V4CuAgGa2 (Pm) | r2SCAN | avg. distance from Cu to its 14 NNs 2.834 angstrom | avg. distance from Ag to its 14 NNs 2.869 angstrom
Pd3Zn2O8 (C2/m), (100)-oriented surface, 9.4 Å thick film | PBEsol | electron affinity (EA) 5.50 eV
PdHg (P2_13), (001)-oriented surface, 5.2 Å thick film | WC (remark: doubtful) | near-Fermi-level density of states (DOS, window half-width ≈ 0.2 eV) 0.364 states/eV per atom
HfTi3V2Si4Ge2 (Pmm2) | TM (remark: doubtful: the cell and its end members may not have kept one structure) | energy of mixing ΔE_mix (reference states: Ti2VSi2Ge and Hf2VSi2Ge, both in space group Cmmm) 8.454 meV/atom
NbRuRhAl, (110) film, about 8 Å thick, with Cu for the outermost Al | PBEsol | work function φ 4.61 eV
MoNi5 (P-62m), W on the Mo site (WMo), 1 of 6 replaced | OFR2 (remark: doubtful: it includes the strain energy of another functional's geometry) | substitution energy -0.09 eV
Ta3TiVC5 (I4mm), (110)-oriented surface, 8.7 Å thick film | HSE06 | near-Fermi-level density of states (DOS, window half-width ≈ 0.2 eV) 0.285 states/eV per atom
Hf4Fe2PdPtSb4 (I-4) | PBEsol | longitudinal sound speed in the polycrystalline material 4.637 km s⁻¹ | speed of sound (shear waves, polycrystal) 2.511 km s⁻¹ | Debye characteristic temperature from elastic data 310.2 K
Ca3ZnN (Pm-3m), O substituting for N, 1 in 8 | r2SCAN (remark: doubtful) | near-Fermi-level density of states (DOS, window half-width ≈ 0.4 eV) 0.600 states/eV per atom
MnAu2Ag6 (C2/m), (001)-oriented surface, 6.0 Å thick film | r2SCAN | work function φ 4.36 eV
Sc6GeSe2S3 (C2/m), neutral Se vacancy, 36-atom cell | HSE06 | near-Fermi-level density of states (DOS, window half-width ≈ 0.4 eV) 0.361 states/eV per atom
ordered Hf0.5Ti0.5Si2 (Pmma) | HSE06 | near-Fermi-level density of states (DOS, window half-width ≈ 0.4 eV) 0.209 states/eV per atom
Ta3W2Fe (P4/mmm), neutral Fe-on-Ta antisite (FeTa) (8-fold site), 24-site supercell | PBEsol | near-Fermi-level density of states (DOS, window half-width ≈ 0.4 eV) 0.730 states/eV per atom | spin polarization near the Fermi level 23.97 % | M_tot per cell 3.545 μB | maximum site-projected spin moment 1.490 μB
Co2Pt (Pnma), neutral Co-on-Pt antisite (CoPt), 24-atom supercell, Co-rich conditions | PBEsol | formation enthalpy 0.18 eV
Ti6Al2N (P-3m1), Ga on the Al site (GaAl), 1 of 6 replaced | BEEF-vdW (remark: doubtful: it includes the strain energy of another functional's geometry) | substitution energy -0.13 eV
Fe2Rh6B (Fm-3m) | r2SCAN | net spin moment 1.01 μB per atom
ordered ZrSe0.5Te1.5 (Pm) | MS1 (remark: doubtful: it includes the strain energy of another functional's geometry) | enthalpy of formation -1.04 eV per atom
Ca2Cu3Zn (P6_3/mmc), (10-10)-oriented surface, 9.2 Å thick film | HSE06 | work function φ 2.63 eV
Ta3AlC2 (P63/mmc), Mg substituting for Al, 25% Mg | HSE06 | near-Fermi-level density of states (DOS, window half-width ≈ 0.4 eV) 0.226 states/eV per atom
iron metagermanate clinopyroxene, (001)-oriented surface, 10.0 Å thick film | HSE06 (remark: doubtful: it includes the strain energy of another functional's geometry) | specific surface energy 1.01 J m⁻²
CuAu-ordered copper indium sulfide | evGW0@r2SCAN | calculated largest energy gap near the Fermi level 0.204 eV | calculated gap between the highest occupied and lowest unoccupied levels 0.204 eV [experiment: CuInS2 (chalcopyrite, I-42d): band gap 1.53 eV (300 K)]
SrLaCuSe3 (P2_1/m), (010)-oriented surface, 10.3 Å thick film | HSE06 | calculated minimum vertical band gap 2.040 eV
VMo2B2 (P4/mbm), (101)-oriented surface, 8.2 Å thick film | r2SCAN | calculated energy gap 0.00 eV
Rb2Te5 (C2/m), neutral vacancy on the Te sublattice (VTe) (3-fold site), 28-atom supercell, Rb-rich conditions | rev-vdW-DF2 | formation enthalpy -0.18 eV
Ta2NbRu2Cu, (110)-cut slab, slab thickness of about 8 Å | PBEsol | work function φ 4.48 eV
ordered InAs0.75Sb0.25 (Pmm2), Sn on the As site (SnAs) (site 2 of 2), 1 of 12 replaced | r2SCAN | substitution energy 1.44 eV
HInO2 (P2_13), Cd on the In site (CdIn), 1 of 8 replaced | r2SCAN | substitution energy 3.26 eV
TiCrP (P-62m) | r2SCAN | atomic volume 12.6 Å³ per atom [experiment: volume 12.96 Å³/atom (diffraction)]
CdAlSbS (R3m), (11-20) surface, 6.4 Å film | PBEsol | calculated minimum vertical band gap 1.048 eV
Hf3RhCu2 (P4/mmm), (101)-oriented surface, 9.2 Å thick film | r2SCAN+SOC (remark: doubtful: it includes the strain energy of another functional's geometry) | specific surface energy 2.09 J m⁻²
SrNi4Sn2 (I4/mcm), (101)-oriented surface, 5.5 Å thick film | PBEsol | work function φ 3.74 eV
RaCa2As2 (P-3m1), (11-20)-oriented surface, 9.7 Å thick film | MS0 | ionisation energy 3.62 eV